Calculated properties

1. NbS (niobium monosulfide) [P-6m2]: DFT (PBEsol) (remark: not checked against measurements) electron-phonon coupling parameter 0.556, λtr along the a axis 0.614, λtr along the c axis 0.589, logarithmic average phonon frequency ω_log 24.2 meV
2. O interstitial at an asymmetric CSL boundary in bcc Mo, Σ = 17, θ = 61.9°, boundary planes (1 -5 5)/(-7 -1 1), ML-potential energy ranking 45 of 60 (1 = lowest energy), solute loading 0.71 atoms per nm²: r2SCAN meta-GGA shortest O–Mo interatomic distance 1.96 angstrom, Bader charge of the O solute -1.29 e, oxygen solute atomic volume from Voronoi tessellation 9.7 Å3
3. hydrogenated amorphous silicon carbonitride (SiCN:H) with 39% H (modelled as Si36N22C28H54), reaction Si-C + HF → Si-F + H-C of one molecule with one Si-C bond, at one 1.85 Å bond picked as typical, with the attacked Si bonded to 1 H, 1 N and 2 C, and the leaving C to 1 H and 3 Si at angles of 106°, 110° and 116° to the bond, at the transition state: r2SCAN+rVV10 (remark: the glass is a bond-switching model) imaginary wavenumber ν̃‡ with the spectator glass atoms fixed 325 cm^-1, interatomic distance from the attacked Si center to the leaving-group C 2.04 angstrom, r(Si_attacked–F_molecule) 1.94 angstrom, F(molecule)–H(transferred) distance 1.39 angstrom, separation between the departing carbon and the hydrogen being transferred 1.24 angstrom
4. gas-phase reaction HF + Si(OCH3)(OSiH3)3 → Si(OH)(OSiH3)3 + CH3F, second reactant: a molecular model of a methoxy group; surface modeled: silica: transition-state theory with Eckart tunneling on PW6B95-D3(BJ)//ωB97X-D3(BJ) (remark: not checked against measurements) log₁₀ of the second-order rate constant (cm³ molecule⁻¹ s⁻¹) in the infinite-pressure limit at 100 °C -49.3, log₁₀ of the second-order rate constant (cm³ molecule⁻¹ s⁻¹) in the infinite-pressure limit at 200 °C -41.8, log₁₀ of the second-order rate constant (cm³ molecule⁻¹ s⁻¹) in the infinite-pressure limit at 300 °C -36.8, log₁₀ of the second-order rate constant (cm³ molecule⁻¹ s⁻¹) in the infinite-pressure limit at 400 °C -33.3
5. gaseous ZrF4(OH2)⁻, doublet, in loosely held pieces, anion of: aquatetrafluorozirconium: ωB97X-D3(BJ) Hirshfeld charge of the zirconium atom 0.52 e, lowest Hirshfeld partial charge on any F atom -0.36 e, most positive stockholder (Hirshfeld) charge of any F atom -0.34 e, Hirshfeld Nα − Nβ for the Zr atom 0.91, spin population (Hirshfeld) of each fluorine atom 0.02
6. the gas-phase dissociative electron attachment e⁻ + CoI3 → CoI2 + I⁻: ωB97M-V//ωB97X-D3(BJ) (remark: not checked against measurements; unsure, as CCSD(T) disagrees) thermochemical threshold at 0 K -2.42 eV
7. α′-Ag3In [Pm-3m]: RPBE unit cell dimension a 4.299 angstrom [experiment: a = 4.144 Å (diffraction)]
8. hydroxylated (101) surface of α-cristobalite SiO2 with 4.9 single silanol groups nm⁻², etch step (*O)3SiF + HF(g) + H2O(g) → (*O)2SiF2 + *OH + H2O(g) (HF breaking the Si-O back bond, with H2O as the proton's relay), surface unit cell of 1.63 nm²: HSE06-D3(BJ)//r2SCAN+rVV10 (remark: not checked against measurements) ΔEco-ads of the two molecules prior to reaction (negative means binding) -1.26 eV, ΔE_rxn (separated reactants → separated products) 0.22 eV, ΔE_rxn (separated reactants → separated products, most favourable site found) -0.32 eV, ΔE_rxn (separated reactants → adsorbed products, before desorption) -0.28 eV
9. O dangling bond (backed by one Si) with added H near the interface of SiO2 on Si(001) (model 2), 3.8 Å from interface 2 on the amorphous SiO2 side: HISS (remark: one site in one model; its depth differs with its charge; a lower structure may be missing; the same calculation in HSE06 missed its lab check) dissociation energy to release a free H atom with the Fermi level at the VBM of Si (positive if bound) 5.39 eV, binding energy relative to an isolated H atom with the Fermi level at Si midgap (positive = bound) 4.69 eV, energy gained on binding a free hydrogen atom when the Fermi level lies at the conduction band minimum of silicon 3.98 eV
10. [CrO(O2)2(OH)]⁻(aq), roughly pentagonal pyramidal, singlet, ligand bound by 4 O; ligand, in any protonation state: peroxide: B3LYP-D4/C-PCM with no outer waters O–H distance for the bond involving the most positive hydrogen atom 0.971 angstrom, vibrational zero-point energy 76.7 kJ/mol, Cr coordination number 6
11. dissociative attachment process e + ZnClI → I⁻ + ZnCl in the gas phase: ωB97M-V//ωB97X-D3(BJ) (remark: not checked against measurements) thermochemical threshold at 0 K 0.27 eV
12. AlN (wurtzite), Sc content 27.1% of cation sites, zero stress, one Al35Sc13N48 special quasirandom structure (SQS): HSE06 hybrid DFT a-axis length 3.230 angstrom, lattice constant c 5.005 angstrom
13. clean TiN(100) surface, ordered monolayer of the phosphonic acid C8H19O3P (R-PO(OH)2 → RPO3* + H2, R = octyl), Γ = 3.74 molecules nm⁻², 1/cell: optB88-vdW on rev-vdW-DF2 geometries (remark: this kind of calculation missed its lab check; such changes were mostly too negative; noisy by about 0.05 eV) ΔWF upon coating 0.70 eV
14. PH3 on a fluorinated β-Ga2O3(010) slab with 2.9 terminal and 8.7 bridging F per square nanometre, molecular adsorption, coverage 0.73 nm⁻²: rev-vdW-DF2//r2SCAN+rVV10 (remark: not checked against measurements; the surface is metastable, as it has a lower form; a bond of the surface opens) Ead (negative values indicate attraction to the surface) -1.30 eV
15. gaseous TiCl(OH)2, name: chlorodihydroxotitanium: r2SCAN-D4//ωB97X-D3(BJ) (remark: not checked against measurements) vertical ionization energy 7.94 eV, adiabatic ionization potential 7.69 eV, E(neutral) − E(anion) with both at the neutral equilibrium geometry 0.28 eV
16. perovskite SrTiO3 with 1 Ba for Sr in 4 formula units, (110) film clamped to the lattice of SrRuO3, space group Pm, pseudocubic axes a ≤ b: DFT (PBEsol) (remark: not checked against measurements; functionals give different space groups; for one orientation of the dopants) unit-cell dimension a 3.917 angstrom, b 3.917 angstrom, lattice parameter c 3.900 angstrom, V/Z 59.83 Å3, mean bridging-anion bond angle between neighbouring octahedra 174.9 °, maximum angular distortion of the unit cell from 90° 0.5 °
17. CHCH(CH)O* + O* → CHCH(C)O* + OH* on Ir(211): r2SCAN+rVV10//rev-vdW-DF2 (remark: the same calculation in rev-vdW-DF2 missed its lab check) activation energy relative to the separately adsorbed reactants 1.69 eV
18. bilayer of WSSe (Se-W-S from the bottom) on MoSSe (Se-Mo-S from the bottom) in AbA BcB stacking, stacking written from the bottom layer up, anion sites capitalized, lattice mismatch fully accommodated by strain: rev-vdW-DF2 (remark: not checked against measurements) potential step (top vacuum minus bottom vacuum) -1388.4 mV, interlayer shear mode frequency in the rigid-layer approximation 16.6 cm^-1, rigid-layer compressional mode frequency 30.2 cm^-1
19. cyclo[C(CH2CH3)(SiI2)CHCHCHCH] adsorbed on Ni/Si-terminated NiSi(010) (axes b < a < c): rev-vdW-DF2 (remark: this method missed its lab check; some starts fell apart, so it may be short-lived) ΔE_form (ref. CH4(g), SiH4(g), HI(g), H2(g)) 2.40 eV
20. an O vacancy near the interface of amorphous SiO2 on amorphous InGaZnO4 (model 2), 0.5 Å into the amorphous InGaZnO4 from interface 1, at a site bonded to 1 In + 1 Si + 1 Zn: r2SCAN meta-GGA (remark: one site in one model; one charge is only metastable; the glass itself may hold the carrier; includes a wider rearrangement of the stack; not converged with the cell's size; the same calculation in HSE06 missed its lab check) ε(+1/0) − E_VBM, a-InGaZnO4 1.67 eV
21. InMe3 adsorbed on GaN(0001), with OH on three in four of the top Ga atoms and H2O on the rest, coverage 0.95 per nm², intact: HSE06-D3//r2SCAN+rVV10 (remark: not checked against measurements; the slab has an unscreened polarization field; the surface is metastable, as it has a lower form; a bond of the surface opens) Ead (negative values indicate attraction to the surface) -0.96 eV
22. SiO2/4H-SiC(11-20), C vacancy (charge -2; 3.8 Å into the 4H-SiC from the interface; nearest its centre are Si at 1.2 Å, Si at 1.8 Å and Si at 1.9 Å) in a stack: PBEsol on HSE06 geometries (remark: atoms' shifts narrowly missed their lab check; one small model of the interface) Si 2p ΔBE due to the defect (initial state, single atom, r = 3.5 Å from the defect centre) -0.78 eV
23. the reaction Ni(PF3)4* → Ni(PF3)3* + PF3* on Ni-terminated δ-Ni2Si(100) (axes b < a < c): harmonic transition-state theory on r2SCAN+rVV10//rev-vdW-DF2 (remark: the same calculation in rev-vdW-DF2 missed its lab check on barriers; the barrier may be too low, as DFT didn't follow the whole path; no saddle, as the path falls straight to the products; a reactant or product has no intact minimum) lg(k_fwd/s⁻¹) at 200 °C 12.9, lg(k_fwd/s⁻¹) at 300 °C 12.6, lg(k_fwd/s⁻¹) at 400 °C 12.4, reactive sticking coefficient at 300 °C (log10) 0.0
24. ZrO2 in non-crystalline form, reaction Zr-O + H2 → Zr-H + H-O of one molecule with one Zr-O bond, attack at the Zr of one ZrO7 unit, 2.02 Å bond taken as typical, leaving O shared by 3 Zr at 107° and 145° to this bond: transition-state theory on r2SCAN+rVV10 (remark: not checked against measurements; a learned potential made the glass; other bonds change too; may be several orders of magnitude too high; the search is unsure in glasses with a metal; includes the molecule's move from another atom, where it may react more easily; the attacked bond doesn't fully break; no tunnelling or back reaction) lg k at 25 °C (rate constant k in s⁻¹, reactant molecule already beside the bond) -11.7
25. sapphire (alumina), oxygen-silicon pair (O_i–Si_Al), charge-state-specific ground-state geometry: HSE06 hybrid DFT (remark: not checked against measurements) (−/+) level relative to the valence band maximum 3.90 eV, pressure coefficient of the (+1/-1) transition level relative to the valence band maximum -1 meV/GPa, pressure derivative of the (+1/-1) level depth below the conduction-band minimum 52 meV/GPa
26. monoclinic hafnium oxide, strontium-on-hafnium substitution (SrHf), overall spin moment 1 μB when the defect charge is -1, 0 μB when it is -2: DD-r2SCAN + one-dimensional multiphonon theory with HSE06 coupling (remark: one charge is never the lowest (negative U); the host also self-traps holes; from an extrapolated curve; near or past the s-wave limit, so it only shows fast capture; such values missed their lab check badly, and real capture can be far faster) hole trapping cross-section at 300 K, direct multiphonon mechanism, trap charge -2 before capture 5.6e-14 cm²
27. clean Si(001)-(2×1), reaction BH3(g) → BH2* + H* (dissociative adsorption; BH2 goes to the As atom and H to the Si atom) at the two atoms of one dimer (bare Si and bare As), surface cell area 2.36 nm²: r2SCAN+rVV10 (remark: this method missed its lab check on barriers; a barrierless path may exist; a higher saddle may lie on the way; the saddle may be that of another motion) TS energy vs. separated reactants -0.95 eV
28. one additional N atom incorporated in an amorphous Ta2N matrix, in one cell, at the highest saddle of the easiest endless path, with nearby atoms Ta 1.98, Ta 2.01, Ta 2.01, Ta 2.02 Å away, without zero-point energy: PBEsol on rescaled r2SCAN geometries (remark: not checked against measurements; exchange with the host's own atoms wasn't searched, and may be easier; for H in metallic glasses such barriers are mostly above the measured ones; a learned potential made the glass) Ea,perm (per atom, vs. N2 gas) -0.42 eV, Ea,diff 1.98 eV
29. dissociative attachment process e + TeOF3 → O⁻ + TeF3 in the gas phase: PBE0-D3(BJ)//ωB97X-D3(BJ) (remark: not checked against measurements) thermochemical threshold at 0 K 1.55 eV
30. fluorite-type LuH2 [Fm-3m], r2SCAN structure: r2SCAN + SOC ⟨vF⟩ 7.86 ×10⁵ m/s
31. loss of one Br atom from adsorbed AlBrI to the surface, forming AlI* and Br*, on Al-terminated Al3Ta(110): r2SCAN+rVV10//rev-vdW-DF2 (remark: the same calculation in rev-vdW-DF2 missed its lab check; the top lies below the separated reactants or products) activation energy (Ea) relative to the adsorbed reactant state 0.53 eV
32. aqueous half-reaction [Cu(C2H3N)(H2O)5]²⁺ + e⁻ ⇌ [Cu(C2H3N)(H2O)3]⁺ + 2 H2O, ligand, in any protonation state: acetonitrile: LC-ωPBE-D3(BJ)/SMD//B3LYP-D4 with no outer waters and a literature proton hydration energy (remark: the same calculation in ωB97M-V/SMD missed its lab check; the method's mean absolute error on like measurements is 0.44 V) standard reduction potential vs. SHE 1.06 V